{"compound": "trigonal GaSiO3", "space_group": "P-31m, No. 162", "method": "MACE-MPA-0 (machine-learned potential)", "Hill-averaged shear modulus GH [GPa]": 65.82, "VRH Young's modulus [GPa]": 170.6, "C11 [GPa]": 324.3, "C12 [GPa]": 105.1, "C13 [GPa]": 59.62, "C33 [GPa]": 203.8}
{"compound": "monoclinic ordered Mg0.5Zn0.5PbP2O8", "space_group": "C2/m, No. 12", "system": "in the unit cell of MgZnSn2P4O16", "method": "DFT-r2SCAN", "average nearest-neighbor distance [Å]": 1.610, "⟨d⟩ from the Pb site to its 6 NNs [Å]": 2.162}
{"compound": "tetragonal Ni2PdAuSn2", "space_group": "P4/nmm, No. 129", "method": "rMS-RPBEl", "remark": "doubtful: it includes the strain energy of another functional's geometry", "formation enthalpy [eV/atom]": -0.2}
{"compound": "tetragonal ScIrNiGe2", "space_group": "I-4m2, No. 119", "method": "OFR2", "remark": "doubtful: it includes the strain energy of another functional's geometry", "formation enthalpy [eV/atom]": -0.6}
{"compound": "monoclinic Sn4H8N2S2", "space_group": "C2/c, No. 15", "method": "r²SCAN+rVV10+SOC", "formation enthalpy [eV/atom]": 0.2}
{"compound": "Ta3VCo2", "space_group": "Fmm2", "system": "+1.5% uniaxial strain along [001], other dimensions held", "method": "DFT-r2SCAN", "average nearest-neighbor distance [Å]": 2.529, "minimum first-shell coordination distance d_min of Co [Å]": 2.452, "distance from Co to its farthest first-shell neighbor [Å]": 2.595}
{"compound": "trigonal ZnO", "space_group": "P3m1, No. 156", "method": "r²SCAN+D3(BJ)", "calculated electronic band gap [eV]": 1.2, "experiment": "ZnO (phase not stated): band gap = 3.37 eV (direct, bulk, approximate)"}
{"compound": "cubic CsBr", "space_group": "Pm-3m, No. 221", "system": "in the unit cell of TlBr", "method": "DFT-r2SCAN", "orientationally averaged effective hole mass (harmonic average) [mₑ]": 0.839}
{"compound": "Ga2TeSe4", "space_group": "I4/m", "system": "+2% uniaxial strain along [001]", "method": "DFT (LDA)", "calculated lowest direct band-gap energy E_dir [eV]": 1.640}
{"compound": "orthorhombic ordered Sn0.5Si0.5Pb3", "space_group": "Amm2, No. 38", "method": "DFT-PBEsol", "ρ_calc [g/cm³]": 10.35, "average nearest-neighbor distance [Å]": 3.181, "a [Å]": 3.529, "unit-cell edge length b [Å]": 11.19, "unit-cell edge length c [Å]": 11.30, "⟨d⟩ from the Pb site to its 4 NNs [Å]": 3.319}
{"compound": "cubic MnIrCoSn", "space_group": "F-43m, No. 216", "method": "DFT-PBEsol", "C12 [GPa]": 184.7, "C44 [GPa]": 107.7, "maximum local spin moment [μB]": 3.446, "ν (Hill average)": 0.353, "polycrystalline longitudinal elastic wave velocity vl [km/s]": 4.898, "aggregate shear-wave velocity VS [km/s]": 2.335}
{"compound": "monoclinic NiTi2Ge2", "space_group": "C2/m, No. 12", "method": "SevenNet-l3i5 (machine-learned potential)", "lowest q = 0 optical phonon frequency ν_opt (minus sign if imaginary) [cm-1]": 76.49}
{"compound": "monoclinic V10Fe", "space_group": "C2/m, No. 12", "method": "DFT-PBEsol", "bulk modulus B [GPa]": 208}
{"compound": "Cs2TiI3Cl3", "space_group": "Fmm2", "method": "DFT-HSE06", "ρ_calc [g/cm³]": 3.704, "average nearest-neighbor distance [Å]": 2.835, "a [Å]": 11.25, "unit-cell edge length b [Å]": 11.11, "unit-cell edge length c [Å]": 11.49, "⟨d⟩ from the Ti site to its 3 NNs [Å]": 2.307}
{"compound": "tetragonal Cu2ZnO4", "space_group": "I4_1/a, No. 88", "method": "DFT-r2SCAN", "remark": "doubtful", "orientationally averaged effective hole mass (harmonic average) [mₑ]": 3.802}
{"compound": "tetragonal Sr2Pt4AgBi3", "space_group": "P-4m2, No. 115", "method": "N12", "density of states within about 0.2 eV of the Fermi energy [states/eV per atom]": 0.478}
{"compound": "orthorhombic LiCoCl3", "space_group": "Cmc2_1, No. 36", "system": "ferromagnetic (001) sheets with alternating magnetization", "method": "DFT (LDA)", "maximum local spin moment [μB]": 2.358}
{"compound": "trigonal ordered Zr1.5Ti0.5CGa", "space_group": "P3m1, No. 156", "method": "HISS+SOC", "calculated electronic band gap [eV]": 0.0}
{"compound": "rhombohedral Au2Pb5", "space_group": "R-3m, No. 166", "method": "HISS+SOC", "density of states within about 0.2 eV of the Fermi energy [states/eV per atom]": 0.376}
{"compound": "C18H10Cl2O2S2", "space_group": "P-1", "system": "at 1.5 GPa", "method": "r²SCAN+D4", "calculated electronic band gap [eV]": 1.3, "experiment": "C18H10Cl2O2S2 (P-1) at ambient pressure: optical gap = 2.08 eV (295 K, optical spectroscopy)"}
{"compound": "cubic GeSe", "space_group": "F-43m, No. 216", "method": "PET-MAD-S 1.6 (machine-learned potential)", "remark": "doubtful: it includes the strain energy of another functional's geometry", "formation enthalpy [eV/atom]": 0.1, "experiment": "GeSe (Pnma): formation enthalpy = -50.3 kJ/mol, or -0.26066 eV/atom (298.15 K)"}
{"compound": "hexagonal VCrPt6", "space_group": "P-6m2, No. 187", "method": "MACE-MPA-0 (machine-learned potential)", "C44 [GPa]": 46.82, "ν (Hill average)": 0.349, "polycrystalline longitudinal elastic wave velocity vl [km/s]": 4.367, "aggregate shear-wave velocity VS [km/s]": 2.101, "Debye temperature (elastic) [K]": 285.5}
{"compound": "monoclinic Ba3Bi2As4", "space_group": "C2/c, No. 15", "method": "DFT-PBEsol", "formation enthalpy [eV/atom]": -0.7}
{"compound": "trigonal CdSb2", "space_group": "P-3m1, No. 164", "method": "PET-MAD-S 1.6 (machine-learned potential)", "average volume per atom [Å³/atom]": 28}